Calculated properties

## AlGaP2 (Cm)
revPBE+D3(BJ) results
heat of formation: -0.50 eV atom⁻¹

## LuThAl6 (P-6m2, no. 187), neutral nitrogen interstitial (N_i), 24-atom supercell, referenced to the pure elements
r2SCAN+SOC results
remark: doubtful: it includes the strain energy of another functional's geometry
energy of formation: -0.88 eV

## HfZr2TiSi4 (Pm, no. 6), sodium substitutional on zirconium (Na_Zr) (site 1 of 2), 1 out of 8
r²SCAN results
ΔE_sub: 3.35 eV

## Ca2PtZn(010) surface (Amm2, no. 38), film thickness 8.5 Å
GGA-PBE results
electronic DOS in a window of about ±0.2 eV centered on the Fermi energy: 0.534 states/eV per atom

## WMoS2Se2 (P3m1, no. 156)
HSE06@PBE results
theoretical largest energy gap near the Fermi level: 1.148 eV
theoretical occupied-unoccupied gap: 1.148 eV
measured: WMoS2Se2 (alloy, P63/mmc): optical gap 1.74 eV (nanostructure, UV-Vis absorbance)

## L12 Fe3Pt, cobalt substitutional on iron (Co_Fe), doped with 8.33% cobalt
GGA-PBE results
lattice parameter a: 3.731 Å
avg. dopant–NN distance (12 neighbors): 2.619 Å
ΔV_atom/V_atom: -0.127 %

## zabuyelite (Li2CO3) (C2/c, no. 15), (001) surface, film thickness 5.8 Å
GGA-PBE results
ionization potential (IP): 5.95 eV

## HfPt2S6, sheet
r²SCAN results
ionization potential (IP): 6.49 eV

## PtNiGeSi(110) surface (P4mm, no. 99), film thickness 7.1 Å
revPBE results
electronic DOS in a window of about ±0.2 eV centered on the Fermi energy: 0.349 states/eV per atom

## Sr2F3Cl (R3m, no. 160)
GLLB-SC results
remark: doubtful
directionally averaged hole effective mass (harmonic mean): 3.288 m0

## B20 PtAl
GGA-PBE results
lattice parameter a: 4.920 Å
crystal density: 12.38 g/cc
average nearest-neighbor distance: 2.624 Å
min. internuclear distance: 2.624 Å
measured: a = 4.864 Å (FeSi type (B20)), density 12.8 g/cm³ (X-ray)

## LiScBi2O7 (C2, no. 5)
GGA-PBEsol results
theoretical largest energy gap near the Fermi level: 2.520 eV
theoretical occupied-unoccupied gap: 0.645 eV

## diamond cubic Si (Fd-3m)
GFN1-xTB (tight binding) results
GH: 46.83 GPa
VRH Young's modulus: 118.5 GPa
elastic constant C11: 129.1 GPa
elastic constant C12: 61.46 GPa
elastic constant C44: 58.24 GPa
Poisson's ratio (Hill): 0.265
measured: shear modulus 66.7 GPa (298 K, Voigt-Reuss-Hill average), Young's modulus 160 GPa (diamond), C11 165.64 GPa (single crystal, 298 K, pure, ultrasonic), C12 64.4 GPa (single crystal), C44 79.5 GPa (single crystal), Poisson's ratio 0.279

## Ta2O5(010) surface (Pmmn, no. 59), film thickness 19.7 Å
r²SCAN results
surface energy γ: 0.82 J/m^2

## WMo(100) surface (Cmmm, no. 65), film thickness 11.1 Å
GGA-PBE results
average nearest-neighbor distance: 2.684 Å
film thickness (nucleus to nucleus): 9.219 Å
min. internuclear distance: 2.636 Å

## Co2PBr (P-6m2, no. 187), iron substitutional on cobalt (Fe_Co), doped with 25% iron
GGA-PBE results
remark: doubtful
avg. dopant–NN distance (7 neighbors): 2.507 Å
ΔV_atom/V_atom: 2.126 %